Crystal & Symmetry & Case & Theory & Calculated E$_g$ (direct) [eV] & measured \\
\hline
BGaP$_2$ & P-4m2 & - & HSE06@PBE & 1.442 & - \\
cubic KTaO$_3$ & - & external pressure of 10 GPa & HSE06@PBE & 4.619 & KTaO3 (Pm-3m) at ambient pressure: smallest direct gap = 4.35 eV (single crystal, spectroscopic ellipsometry) \\
InGaO$_3$ II & - & external pressure of 6 GPa & HSE06@PBE & 3.654 & InGaO3 (β-Ga2O3 type, C2/m) at ambient pressure: band gap = 3.3 eV (approximate) \\
half-Heusler LiMgP & F-43m & - & GW (G₀W₀@PBE) & 3.453 & - \\
GaAl$_3$N$_4$ & P-4m2 & uniaxial [001] strain of +1% & HSE06@PBE & 4.644 & Al0.75Ga0.25N (alloy, wurtzite, P63mc): band gap = 5.25 eV (film, 300 K, deep-UV photoluminescence) \\
rock salt CsF & Fm-3m & - & GW (G₀W₀@PBEsol) & 8.672 & - \\
β-SiC & - & uniaxial [110] strain of +1% & PBE0 & 6.404 & unstrained SiC (cubic, F-43m): smallest direct gap = 6.0 eV (300 K) \\
ScYGaN3 & P3m1 & - & PBEsol & 1.717 & - \\